First-principles data

TiO2(B), (001)-oriented surface, 19.0 Å film by HSE06 hybrid DFT => ionization potential (IP) 7.9 eV; vs measured: TiO2 (P42/mnm): ionisation energy = 7.57 eV (single crystal, (001) face, UPS work function plus XPS valence-band edge)